Bi3Se4 (R-3m), +1.6% [11-20] uniaxial strain, lateral dimensions fixed | PBE+D3(BJ) | density of states N(E) averaged over approximately EF ± 0.2 eV: 0.380 states/eV per atom | E_strain: 1.203 meV atom⁻¹ | uniaxial tensile stress (negative in compression): 0.961 GPa
LuCdGe (P63/mmc), keeping the LuAuGe lattice | PBE | density of states N(E) averaged over approximately EF ± 0.2 eV: 0.428 states/eV per atom
Ru2Co4NiPt (P2/m) | PBE | density of states N(E) averaged over approximately EF ± 0.2 eV: 1.478 states/eV per atom | spin polarization ratio near the Fermi energy: -21.27 % | maximum site-projected spin moment: 1.789 μB
Th2Sn3Bi3 (R-3m), uniaxial [0001] strain of -1.5% | PBEsol (remark: doubtful) | density of states N(E) averaged over approximately EF ± 0.2 eV: 0.659 states/eV per atom
W4Ti (R-3m) | PBEsol | density of states N(E) averaged over approximately EF ± 0.2 eV: 0.443 states/eV per atom | orientationally averaged unscreened plasma frequency: 5.613 eV | intraband plasma energy for polarisation parallel to the basal plane: 5.912 eV | Drude ħω_p (c-axis component): 4.962 eV | directionally averaged resistivity–mean free path product: 11.36 10⁻¹⁶ Ω m² | resistivity–mean free path product in the basal plane: 10.32 10⁻¹⁶ Ω m²
MnFe3 (P4/mmm), +2% biaxial strain in the (110) plane, other dimensions held | rSCAN | density of states N(E) averaged over approximately EF ± 0.2 eV: 0.878 states/eV per atom | average vF: 3.268 10⁵ m/s | spin polarization ratio near the Fermi energy: -65.62 % | maximum site-projected spin moment: 3.265 μB
C40 TaSi2 (P6222) | PBEsol | density of states N(E) averaged over approximately EF ± 0.2 eV: 0.349 states/eV per atom | Voigt–Reuss–Hill shear modulus: 152.2 GPa | Hill-averaged Young's modulus: 363.1 GPa | ΔE relative to the MoSi2-type structure: -73.66 meV atom⁻¹ | Poisson's ratio (Hill): 0.193 | vL (polycrystal): 6.599 km/s; vs measured: shear modulus 151 GPa (295 K, resonant ultrasound spectroscopy), Young's modulus 359 GPa (295 K, resonant ultrasound spectroscopy), Poisson's ratio 0.19 (295 K, resonant ultrasound)
Ag3Cu3Sn2 (R3m) | PBEsol | density of states N(E) averaged over approximately EF ± 0.2 eV: 0.228 states/eV per atom
Bi (P4/nmm), at 3 gigapascals | revPBE | density of states N(E) averaged over approximately EF ± 0.2 eV: 0.555 states/eV per atom | average vF: 13.37 10⁵ m/s
TaSe2, sheet | PBEsol | density of states N(E) averaged over approximately EF ± 0.2 eV: 0.794 states/eV per atom
AgAlOSe (Pmm2), at 2 gigapascals | LDA | density of states N(E) averaged over approximately EF ± 0.2 eV: 0.306 states/eV per atom | average vF: 5.032 10⁵ m/s
Pb2SbNbTe6 (P-3m1) | PBEsol | density of states N(E) averaged over approximately EF ± 0.2 eV: 0.630 states/eV per atom